Simulation summary

Experimentally, Al2O3 (R-3c) has a Young's modulus of 370 GPa (ceramic, sintered) and a Poisson's ratio of 0.23 (99% Al2O3 ceramic). Experimentally, Al2O3 (corundum, R-3c) has a density of 3.9 g/cm³ (sapphire). Experimentally, Al2O3 (phase not stated) has a bulk modulus of 252 GPa (300 K, isothermal). Experimentally, Al2O3 (α (corundum), R-3c) has a shear modulus of 162 GPa (ceramic, 99.9% pure). According to r2SCAN meta-GGA, monoclinic alumina (Al2O3) (space group P21/m) has a shear modulus of 63.1 GPa, a modulus of elasticity of 162 GPa, a Poisson coefficient of 0.28, a calculated density of 3.31 g/cm³, an incompressibility K of 94.2 GPa and a universal anisotropy factor A_U of 3.3.
At the r2SCAN meta-GGA level, tetragonal Y2MgAl (space group P4/mmm) shows a shear modulus of 38.5 GPa, a modulus of elasticity of 94.0 GPa, a Poisson coefficient of 0.22, a calculated density of 3.78 g/cm³, an incompressibility K of 56.0 GPa and a universal anisotropy factor A_U of 2.1.
At the r2SCAN meta-GGA level, orthorhombic Mn3Fe (space group Immm) shows a shear modulus of 76.6 GPa, a modulus of elasticity of 179 GPa, a Poisson coefficient of 0.17, a calculated density of 7.28 g/cm³, an incompressibility K of 90.1 GPa and a universal anisotropy factor A_U of 1.6.
Experimentally, CsGdCdTe3 (Cmcm) has a density of 5.829 g/cm³ (orthorhombic, X-ray density). At the r²SCAN+rVV10 level, CsGdCdTe3 (space group Cmcm) shows a shear modulus of 14.0 GPa, a modulus of elasticity of 34.5 GPa, a Poisson coefficient of 0.23, a calculated density of 5.83 g/cm³, an incompressibility K of 20.2 GPa and a universal anisotropy factor A_U of 1.0.
According to r2SCAN meta-GGA, orthorhombic Sc3RhGa5 (space group Amm2) has a shear modulus of 61.5 GPa, a modulus of elasticity of 153 GPa, a Poisson coefficient of 0.25, a calculated density of 6.22 g/cm³, an incompressibility K of 101 GPa and a universal anisotropy factor A_U of 0.06.
According to r2SCAN meta-GGA, orthorhombic Co2SbAs (space group Pmmn) has a shear modulus of 73.5 GPa, a modulus of elasticity of 185 GPa, a Poisson coefficient of 0.26, a calculated density of 8.67 g/cm³, an incompressibility K of 125 GPa and a universal anisotropy factor A_U of 0.39.
At the r²SCAN+rVV10 level, monoclinic C11H18O3S2 (space group C2) shows a shear modulus of 5.3 GPa, a modulus of elasticity of 13.8 GPa, a Poisson coefficient of 0.30, a calculated density of 1.45 g/cm³, an incompressibility K of 11.2 GPa and a universal anisotropy factor A_U of 1.2.
According to r2SCAN meta-GGA, Pd2AgTe (space group Fm-3m) has a shear modulus of 23.7 GPa, a modulus of elasticity of 67.0 GPa, a Poisson coefficient of 0.41, a calculated density of 10.5 g/cm³, an incompressibility K of 123 GPa and a universal anisotropy factor A_U of 2.8.
At the r2SCAN meta-GGA level, BaCaPd2In4 (space group Amm2) shows a shear modulus of 25.6 GPa, a modulus of elasticity of 66.1 GPa, a Poisson coefficient of 0.29, a calculated density of 7.13 g/cm³, an incompressibility K of 49.9 GPa and a universal anisotropy factor A_U of 0.83.
According to r²SCAN+rVV10, AgInSiSe4 (space group I-4) has a shear modulus of 19.1 GPa, a modulus of elasticity of 49.2 GPa, a Poisson coefficient of 0.29, a calculated density of 5.30 g/cm³, an incompressibility K of 38.2 GPa and a universal anisotropy factor A_U of 0.92.
At the r2SCAN meta-GGA level, tetragonal Zr4GaGe7 (space group I-4m2) shows a shear modulus of 82.5 GPa, a modulus of elasticity of 201 GPa, a Poisson coefficient of 0.22, a calculated density of 7.20 g/cm³, an incompressibility K of 116 GPa and a universal anisotropy factor A_U of 0.21.
At the r2SCAN meta-GGA level, monoclinic Ca3Cu2Ge4 (space group C2/m) shows a shear modulus of 40.3 GPa, a modulus of elasticity of 99.8 GPa, a Poisson coefficient of 0.24, a calculated density of 4.67 g/cm³, an incompressibility K of 59.9 GPa and a universal anisotropy factor A_U of 0.49.
At the r2SCAN meta-GGA level, trigonal Ti3NbC2P2 (space group P3m1) shows a shear modulus of 140 GPa, a modulus of elasticity of 342 GPa, a Poisson coefficient of 0.22, a calculated density of 5.21 g/cm³, an incompressibility K of 205 GPa and a universal anisotropy factor A_U of 0.34.
Experimentally, Mn(OH)2 (P-3m1) has a density of 3.26 g/cm³ and a bulk modulus of 37 GPa (CdI2-type layered hydroxide, high-pressure powder XRD). According to r²SCAN+U+rVV10, pyrochroite manganese(II) hydroxide (space group P-3m1) has a shear modulus of 32.8 GPa, a modulus of elasticity of 82.7 GPa, a Poisson coefficient of 0.26, a calculated density of 3.38 g/cm³, an incompressibility K of 53.2 GPa and a universal anisotropy factor A_U of 0.52.
At the r2SCAN meta-GGA level, rhombohedral Hf5S8 (space group R-3m) shows a shear modulus of 53.4 GPa, a modulus of elasticity of 132 GPa, a Poisson coefficient of 0.23, a calculated density of 7.20 g/cm³, an incompressibility K of 81.8 GPa and a universal anisotropy factor A_U of 0.53.
At the r2SCAN meta-GGA level, hexagonal Zr7Ir3 (space group P63mc) shows a shear modulus of 36.8 GPa, a modulus of elasticity of 100 GPa, a Poisson coefficient of 0.36, a calculated density of 9.52 g/cm³, an incompressibility K of 123 GPa and a universal anisotropy factor A_U of 0.12.
At the r²SCAN+rVV10 level, La4Bi2Sb (space group I-42d) shows a shear modulus of 28.4 GPa, a modulus of elasticity of 71.6 GPa, a Poisson coefficient of 0.26, a calculated density of 7.73 g/cm³, an incompressibility K of 49.9 GPa and a universal anisotropy factor A_U of 0.36.
According to r2SCAN meta-GGA, monoclinic Sc6PTe3S2 (space group C2/m) has a shear modulus of 52.6 GPa, a modulus of elasticity of 130 GPa, a Poisson coefficient of 0.24, a calculated density of 4.81 g/cm³, an incompressibility K of 82.7 GPa and a universal anisotropy factor A_U of 0.50.
According to r2SCAN meta-GGA, orthorhombic Zr2Rh5Sn (space group Pbam) has a shear modulus of 95.1 GPa, a modulus of elasticity of 247 GPa, a Poisson coefficient of 0.30, a calculated density of 10.6 g/cm³, an incompressibility K of 206 GPa and a universal anisotropy factor A_U of 0.25.
At the r²SCAN+U level, monoclinic Na4CoO3 (space group Cc) shows a shear modulus of 22.1 GPa, a modulus of elasticity of 57.9 GPa, a Poisson coefficient of 0.31, a calculated density of 2.85 g/cm³, an incompressibility K of 50.9 GPa and a universal anisotropy factor A_U of 0.42.
According to r2SCAN meta-GGA, tetragonal Hf2WGa2 (space group P4/mbm) has a shear modulus of 101 GPa, a modulus of elasticity of 252 GPa, a Poisson coefficient of 0.25, a calculated density of 13 g/cm³, an incompressibility K of 164 GPa and a universal anisotropy factor A_U of 0.35.
According to r2SCAN meta-GGA, Na5AuO2Se (space group P4/mmm) has a shear modulus of 17.2 GPa, a modulus of elasticity of 45.1 GPa, a Poisson coefficient of 0.31, a calculated density of 3.92 g/cm³, an incompressibility K of 38.2 GPa and a universal anisotropy factor A_U of 1.8.
At the r2SCAN meta-GGA level, cubic TaNbMn4 (space group F-43m) shows a shear modulus of 94.3 GPa, a modulus of elasticity of 220 GPa, a Poisson coefficient of 0.17, a calculated density of 9.75 g/cm³, an incompressibility K of 110 GPa and a universal anisotropy factor A_U of 0.00.
According to r²SCAN+rVV10, orthorhombic AuInSnSe3 (space group Cmcm) has a shear modulus of 21.9 GPa, a modulus of elasticity of 56.9 GPa, a Poisson coefficient of 0.30, a calculated density of 7.37 g/cm³, an incompressibility K of 41.7 GPa and a universal anisotropy factor A_U of 1.0.
According to r²SCAN+U, monoclinic manganese metavanadate (MnV2O6) (space group C2/m) has a shear modulus of 27.1 GPa, a modulus of elasticity of 65.9 GPa, a Poisson coefficient of 0.22, a calculated density of 3.57 g/cm³, an incompressibility K of 21.0 GPa and a universal anisotropy factor A_U of 7.2.
At the r2SCAN meta-GGA level, rhombohedral Ca2Pt6AlB (space group R-3m) shows a shear modulus of 57.5 GPa, a modulus of elasticity of 153 GPa, a Poisson coefficient of 0.33, a calculated density of 12.1 g/cm³, an incompressibility K of 147 GPa and a universal anisotropy factor A_U of 0.55.
According to r2SCAN meta-GGA, monoclinic Y2MgZrO6 (space group P21/c) has a shear modulus of 79.4 GPa, a modulus of elasticity of 204 GPa, a Poisson coefficient of 0.28, a calculated density of 5.30 g/cm³, an incompressibility K of 151 GPa and a universal anisotropy factor A_U of 0.48.
At the r2SCAN meta-GGA level, monoclinic Sc4Sb2AsTe (space group P2/m) shows a shear modulus of 46.9 GPa, a modulus of elasticity of 116 GPa, a Poisson coefficient of 0.24, a calculated density of 5.38 g/cm³, an incompressibility K of 74.6 GPa and a universal anisotropy factor A_U of 0.65.
At the r2SCAN meta-GGA level, monoclinic Cu2TeS3 (space group Cc) shows a shear modulus of 22.4 GPa, a modulus of elasticity of 59.1 GPa, a Poisson coefficient of 0.32, a calculated density of 4.82 g/cm³, an incompressibility K of 54.1 GPa and a universal anisotropy factor A_U of 2.1.
According to r2SCAN meta-GGA, tetragonal Y2InGa (space group P4/mmm) has a shear modulus of 29.6 GPa, a modulus of elasticity of 77.1 GPa, a Poisson coefficient of 0.30, a calculated density of 6.14 g/cm³, an incompressibility K of 64.8 GPa and a universal anisotropy factor A_U of 3.0.
According to r²SCAN+rVV10, orthorhombic BaMgS2 (space group Pnma) has a shear modulus of 23.5 GPa, a modulus of elasticity of 60.5 GPa, a Poisson coefficient of 0.29, a calculated density of 3.60 g/cm³, an incompressibility K of 46.3 GPa and a universal anisotropy factor A_U of 1.5.
At the r2SCAN meta-GGA level, Sc4GeC2As (space group P-6m2) shows a shear modulus of 73.4 GPa, a modulus of elasticity of 181 GPa, a Poisson coefficient of 0.23, a calculated density of 4.42 g/cm³, an incompressibility K of 113 GPa and a universal anisotropy factor A_U of 0.10.